Within PBE+D3(BJ), BeBrCl [No. 46] (-1% uniaxial strain along [001]) is found to have an energy relative to the unstrained structure of 0.107 meV per atom and a uniaxial tensile stress (negative in compression) of -0.099 GPa.
ordered Ge0.9Si0.1 [No. 160] (-1.5% biaxial strain in the (0001) plane) was studied in DFT (PBEsol), where its unit-cell parameter a equals 3.932 angstrom, its c-axis lattice parameter equals 49.11 angstrom, its mass per unit volume equals 5.164 g/cm^3, its average nearest-neighbor distance ⟨d_NN⟩ equals 2.415 angstrom, its shortest bond length from Ge to its first coordination sphere equals 2.396 angstrom and its maximum distance from Ge to its first-shell neighbors equals 2.456 angstrom.
Within HSE06 hybrid DFT, ordered In0.4Ga0.6N [No. 160] is found to have a computed energy band gap of 1.3 eV. In experiments on In0.4Ga0.6N (alloy, P63mc), the band gap is 2.05 eV (film, optical transmission).
ordered WSe1.5Te0.5 [No. 156] (P3m1 order with 15% unlike pairs) was studied in rev-vdW-DF2, where its formation enthalpy equals -0.4 eV atom⁻¹.
Within DFT (PBE), Zr2O3Se [Pmm2] is found to have a conduction-band effective mass of 0.55 mₑ.
Within DFT (PBE), Pb2HfTiO6 [No. 160] is found to have a mass per unit volume of 8.909 g/cm^3, an average nearest-neighbor distance ⟨d_NN⟩ of 2.073 angstrom, a unit-cell parameter a of 5.763 angstrom and a c-axis lattice parameter of 14.32 angstrom.
ordered MoSe1.75Te0.25 [No. 8] was studied in GFN1-xTB (tight binding), where its conduction-band effective mass equals 0.84 mₑ.
BST50 (BaSrTi2O6) [No. 123] was studied in DFT-LDA, where its formation enthalpy equals -3.8 eV atom⁻¹.
CaSrTi2O6 [No. 25] (+2.25% uniaxial strain along [100], other dimensions held) was studied in DFT (PBE), where its energy relative to the unstrained structure equals 4.835 meV per atom and its uniaxial tensile stress (negative in compression) equals 5.592 GPa.
Bi2Ga2Al2Se9 [No. 55] was studied in PBE+D3(BJ) (remark: doubtful: it includes the strain energy of another functional's geometry), where its formation enthalpy equals -0.4 eV atom⁻¹.
silver iodide-IV was studied in GW (G0W0 from PBE), where its computed energy band gap equals 2.1 eV. Measurements on AgI (wurtzite, P63mc) find a band gap of 2.8 eV (300 K).
ordered MoSe0.5S1.5 [No. 156] (+1.6% biaxial strain in the (0001) plane) was studied in GLLB-SC, where its conduction-band effective mass equals 0.57 mₑ.
Pt2SnSi [Pmn21] (+2% biaxial strain in the (001) plane, other dimensions held) was studied in DFT (PBE), where its electronic density of states near the Fermi level (within about 0.2 eV) equals 0.302 states/eV per atom.
Within DFT (PBE), CaCu2O2 [No. 141] (+2% biaxial strain in the (001) plane) is found to have a cell volume per atom of 14 Å3/atom.
scandium thiophosphate (ScPS4) [No. 82] was studied in TPSS, where its computed energy band gap equals 1.6 eV.
Within rVV10, a sheet of GeSb2Se4 (+1.5% biaxial strain in its plane) (remark: doubtful) is found to have an electron work function of 5.8 eV.
Within AM05, ordered Cd0.125Zn0.875O [No. 38] is found to have a conduction-band effective mass of 0.12 mₑ.
Within r2SCAN meta-GGA, K4GeCS6 [No. 189] (remark: without LO-TO splitting) is found to have a highest phonon wavenumber at q = 0 (without LO–TO splitting) of 886 1/cm.
HgGaO2 [No. 65] was studied in DFT (PBE), where its cell volume per atom equals 18 Å3/atom.
Within vdW-DF-cx, TaMoS4 [No. 187] (-2.4% biaxial strain in the (0001) plane) is found to have an electronic density of states near the Fermi level (within about 0.2 eV) of 0.391 states/eV per atom.
Hg2O [Pn-3m] was studied in r2SCAN meta-GGA (remark: doubtful), where its electronic density of states near the Fermi level (within about 0.2 eV) equals 0.260 states/eV per atom.
K2TaF4Cl2 [No. 123] was studied in DFT (PBE), where its formation enthalpy equals -2.1 eV atom⁻¹.
Within EAM (force field), Fe2Co3PtNi2 [Pmmm] (-3% biaxial strain in the (001) plane) is found to have a cell volume per atom of 11 Å3/atom.
Cu3Se2Te [No. 156] (+1% biaxial strain in the (0001) plane) was studied in DFT (PBEsol), where its unit-cell parameter a equals 4.009 angstrom, its c-axis lattice parameter equals 17.78 angstrom, its mass per unit volume equals 6.390 g/cm^3, its average nearest-neighbor distance ⟨d_NN⟩ equals 2.434 angstrom, its shortest bond length from Cu to its first coordination sphere equals 2.371 angstrom and its maximum distance from Cu to its first-shell neighbors equals 2.716 angstrom.